Calculated properties

the study of a defect (r²SCAN, against HSE06's band edges) run on LiNbO3-type ZnSnO3 (R3c), point defect Mn(i) finished: interstitial E_f at E_F = E_g/2 (elemental chemical potential) = -2.35 eV
r2SCAN run on BaBeSiO4 (Cm) finished: ΔH_f = -3.18 eV/atom
BEEF-vdW against the same mixture relaxed again run on LaPdSb2 (P4/nmm), compare: mixture finished: BEEF-vdW energy relative to the mixture of competing phases = -23 meV atom⁻¹
r²SCAN+rVV10 run on TaPdPt2 (Pmmn) finished: calculated density = 18.41 g/cm3, decomposition energy (negative if stable) = -34 meV atom⁻¹, cohesive energy = 6.99 eV/atom, Fermi-level density of states = 0.40 per eV per atom
r2SCAN run on LiBa4Mo2N7 (P2/c) finished: mean atomic volume = 18.4 A^3/atom; vs expt.: volume = 18.27 Å³/atom (diffraction)
r2SCAN run on Nb2Fe3Al (P6_3/mmc) finished: G = 90 GPa, Young's modulus = 228 GPa
r2SCAN run on YTa3N6 (Pmc21), (010) surface (remark: perhaps lowered by a distortion) finished: specific surface energy = 1.33 J/m2
r²SCAN+U run on lepidocrocite (FeO2H) (Cmcm) finished: mean atomic volume = 8.8 A^3/atom; vs expt.: volume = 9.26 Å³/atom (diffraction)